Simulation summary

Within N12, rhombohedral AlAs5BGa3 in R3m, No. 160 is found to have an atomic volume of 20.7 Å^3/atom. orthorhombic IrSiTi in Pnma, No. 62 was studied in PBEsol+DMFT, where its largest persistent d-electron local moment in the paramagnet equals 0.190 μ_B, its highest instantaneous on-site magnetic moment of the d electrons equals 1.604 μ_B and its quasiparticle mass renormalisation equals 1.144. monoclinic Al2CLa2Ru2 in C2/m, No. 12 was studied in PET-OMat-S (machine-learned potential) (remark: without LO-TO splitting), where its ω_max(Γ) equals 816 cm-1. Sr2AuZn3 in Imm2 was studied in MACE-MPA-0 (machine-learned potential), where its atomic volume equals 25.7 Å^3/atom. Within SevenNet-0 (machine-learned potential), δ-tantalum nitride is found to have an atomic volume of 10.8 Å^3/atom. In the lab, TaN (P6/mmm) shows a volume of 11.31 Å³/atom (diffraction). HfTiBr6 in Fm-3m was studied in r²SCAN (remark: not the ground state), where its elastic tensor component C44 equals 12.86 GPa, its maximum local spin moment equals 1.545 μ_B, its ν (Hill average) equals 0.253, its longitudinal sound velocity v_l (polycrystalline) equals 3.880 km/s, its shear sound speed (polycrystalline) equals 2.231 km/s and its Θ_D (elastic) equals 223.2 K. Ba3SrMg4 in P4/mmm (+3% uniaxial strain along [001]) was studied in GGA-PBEsol, where its atomic volume equals 38.2 Å^3/atom. Within EAM (force field), Co2Pd2Cu3 in Imm2 (-1% uniaxial strain along [100]) is found to have an atomic volume of 12.6 Å^3/atom. hexagonal GeHfTi in P-62m, No. 189 (-1% uniaxial deformation along [11-20]) was studied in GGA-PBEsol, where its atomic volume equals 17.2 Å^3/atom. Within HSE, rhombohedral Bi2CaO6Zr in R3, No. 146 is found to have an onset of the high-absorption region (α ≥ 10/μm) of 4.444 eV, an optical reflectance for 589 nm light of 15.36 %, a refractive index n (λ = 589 nm) of 2.289, an extinction coefficient κ (λ = 589 nm) of 0.000, a refractive index n (λ = 193 nm) of 2.576 and an extinction coefficient κ (λ = 193 nm) of 1.636. ZnInSiN3 in Cc was studied in HSE, where its ρ_calc equals 5.859 g/cm3, its average nearest-neighbor distance ⟨d_NN⟩ equals 1.845 Å, its unit-cell edge length a equals 9.748 Å, its cell length b equals 5.637 Å, its c-axis length equals 5.164 Å and its conventional unit-cell parameter β equals 90.08 deg. Within r²SCAN, kesterite Cu2ZnGeS4 in I-4 is found to have a theoretical direct band gap of 1.034 eV. Experiment gives it a band gap of 2.25 eV (single crystal, spectroscopic ellipsometry at room temperature). orthorhombic Ag2HfRb2S4 in C222, No. 21 was studied in TPSSh, where its theoretical bandgap equals 2.64 eV. trigonal As2Ga2InP in P3m1, No. 156 (biaxially strained by -3% in the (0001) plane) was studied in HSE, where its unit-cell edge length a equals 3.943 Å, its c-axis length equals 20.25 Å, its ρ_calc equals 5.298 g/cm3, its average nearest-neighbor distance ⟨d_NN⟩ equals 2.425 Å, its shortest As nearest-neighbour distance equals 2.430 Å and its largest As–ligand distance in the first coordination shell equals 2.620 Å. Within PET-OMAD-S (machine-learned potential), rhombohedral Mg5Se3Te4Zn2 in R3m, No. 160 is found to have an elastic tensor component C44 of 11.11 GPa, a ν (Hill average) of 0.349, a longitudinal sound velocity v_l (polycrystalline) of 3.836 km/s, a shear sound speed (polycrystalline) of 1.848 km/s and a Θ_D (elastic) of 202.0 K. Within r²SCAN-L, hexagonal zinc cyanamide (ZnCN2) in P6_3/mmc, No. 194 is found to have a theoretical direct band gap of 2.034 eV.